Simulation summary

Task: estimate the LAK result for a (0001)-oriented surface of corundum-type indium sesquioxide (thickness t = 4.9 Å).
Answer: ionization potential (IP) 5.69 eV
Experimentally, In2O3 (Ia-3) has an ionisation energy of 8.15 eV.

Q: What does r²SCAN give for Al substituting for Mg (next to 6 Mg and 8 Zn) in Zn<sub>4</sub>PtMg<sub>5</sub> (space group P4/mmm) (1/20 substitution)?
A: The energy of substitution is 0.25 eV.

Task: estimate the r²SCAN result for ordered CdS<sub>0.5</sub>Se<sub>0.25</sub>Te<sub>0.25</sub> (space group Amm2).
Answer: atomic volume 28.6 Å3/atom

Task: estimate the HISS result for a (100)-oriented surface of TaGdNaKO<sub>5</sub> (space group P4/nmm) (thickness t = 5.6 Å) (remark: doubtful: it includes the strain energy of another functional's geometry).
Answer: surface energy 0.82 J/m2

Task: estimate the r²SCAN+SOC result for a neutral C vacancy defect (next to 1 Mo, 2 W and 3 Zr) in ordered ZrW<sub>0.5</sub>Mo<sub>0.5</sub>C<sub>2</sub> (space group P2/m) (32 atoms per supercell, pure elements as reference) (remark: doubtful: it includes the strain energy of another functional's geometry).
Answer: energy of formation 0.33 eV

Q: What does r²SCAN give for In substituting for Cd in Hg<sub>2</sub>CdSeTe<sub>2</sub> (space group C2) (1/4 substitution)?
A: The a is 7.652 Å, the lattice parameter b is 4.699 Å, the lattice parameter c is 10.44 Å, the average bond length at the dopant site (4 nearest neighbors) is 2.997 Å and the lattice volume change on a per-atom basis is -0.934 %.

Task: estimate the GGA-PBEsol result for Cu<sub>2</sub>PdSc<sub>4</sub>Mg (space group R-3m).
Answer: compression modulus 86 GPa

Q: What does r²SCAN give for nickel monoboride (space group I4<sub>1</sub>/amd)?
A: The calculated band-gap energy is 0.00 eV.
In the lab, NiB (Cmcm) shows a band gap of 0 eV (metallic, no gap).

Task: estimate the HSE result for a (010)-oriented surface of Hg<sub>4</sub>BeTe<sub>5</sub> (space group Cm) (thickness t = 6.7 Å).
Answer: mean nearest-neighbor separation 2.639 Å, geometric slab thickness excluding atomic radii 5.026 Å and smallest interatomic separation 2.381 Å

Q: What does HSE06+D3(BJ) give for BiNi<sub>2</sub>Hf<sub>2</sub>Sb (space group C2/m) (remark: doubtful: it includes the strain energy of another functional's geometry)?
A: The ΔH<sub>f</sub> is -0.42 eV/atom.

Q: What does PET-OMat-S (machine-learned potential) give for a (100)-oriented surface of mercuric selenide (space group Pmn2<sub>1</sub>) (thickness t = 7.9 Å) (remark: doubtful: the cells may differ in a second way, such as a distortion that only some of them made, so their differences needn't come from the stated change)?
A: The surface energy is -0.08 J/m2.

Task: estimate the HSE result for a (100)-oriented surface of Pt<sub>4</sub>Fe (space group I4/m) (thickness t = 6.1 Å).
Answer: calculated band-gap energy 0.00 eV

Task: estimate the MACE-MPA-0 (machine-learned potential) result for Ni<sub>4</sub>LaGe<sub>2</sub> (space group I4/mcm).
Answer: Voigt–Reuss–Hill shear modulus 36.13 GPa, aggregate Young's modulus Y (VRH) 98.86 GPa, elastic stiffness coefficient c<sub>11</sub> 184.0 GPa, elastic stiffness coefficient c<sub>12</sub> 86.00 GPa, elastic stiffness coefficient c<sub>13</sub> 90.47 GPa and elastic stiffness coefficient c<sub>33</sub> 227.4 GPa

Task: estimate the BEEF-vdW result for Al<sub>6</sub>Cu<sub>3</sub>Ni<sub>2</sub>Pt (space group I4mm) (remark: doubtful: it includes the strain energy of another functional's geometry).
Answer: ΔH<sub>f</sub> -0.46 eV/atom

Task: estimate the r²SCAN+SOC result for the (0001) surface of Au6Zn8Ga (space group R-3) (10.7 Å film).
Answer: electronic DOS in a window of about ±0.2 eV centered on the Fermi energy 0.352 states/eV per atom

Q: What does r²SCAN give for a (001)-oriented surface of Ni<sub>2</sub>Mo (space group I4/mmm) (thickness t = 21.5 Å)?
A: The electronic DOS in a window of about ±0.2 eV centered on the Fermi energy is 0.987 states/eV per atom.

Q: What does BEEF-vdW give for P substituting for Se (site 2 of 3) in Pt5Se6Te4 (space group P-1) (1 in 12)?
A: The electronic DOS in a window of about ±0.4 eV centered on the Fermi energy is 0.339 states/eV per atom.

Task: estimate the HSE result for Cd substituting for Ta in orthorhombic lanthanum orthotantalate (1/4 substitution).
Answer: energy of substitution 12.89 eV

Task: estimate the GGA-PBEsol result for RhNiCu2 (space group R-3m).
Answer: elastic stiffness coefficient c<sub>12</sub> 154.0 GPa, elastic stiffness coefficient c<sub>13</sub> 129.6 GPa, elastic stiffness coefficient c<sub>33</sub> 353.8 GPa, elastic stiffness coefficient c<sub>44</sub> 72.24 GPa, largest single-site spin moment (m<sub>max</sub>) 0.351 μB and Poisson's ratio (Voigt–Reuss–Hill average) 0.320

Task: estimate the MS0 result for P substituting for As (9-fold site) in CaRh6As4 (space group P-6m2) (1 in 12).
Answer: electronic DOS in a window of about ±0.4 eV centered on the Fermi energy 0.447 states/eV per atom

Task: estimate the r²SCAN+SOC result for a (010)-oriented surface of AlNb<sub>5</sub> (space group Cmmm) (thickness t = 6.8 Å).
Answer: electron work function 4.81 eV

Task: estimate the HSE06+D3 result for a free-standing 2D crystal of SbSeCl (space group P6<sub>3</sub>mc) (1L).
Answer: cleavage energy 0.19 J/m2

Q: What does SevenNet-l3i5 (machine-learned potential) give for LaAuO3 (space group P21/m)?
A: The atomic volume is 16.3 Å3/atom.
In experiments on LaAuO3 (Pbcm), the volume is 15.02 Å³/atom (diffraction).

Task: estimate the r²SCAN+rVV10 result for AlNiScO<sub>4</sub> (space group Imma) (remark: not the ground state).
Answer: largest single-site spin moment (m<sub>max</sub>) 1.667 μB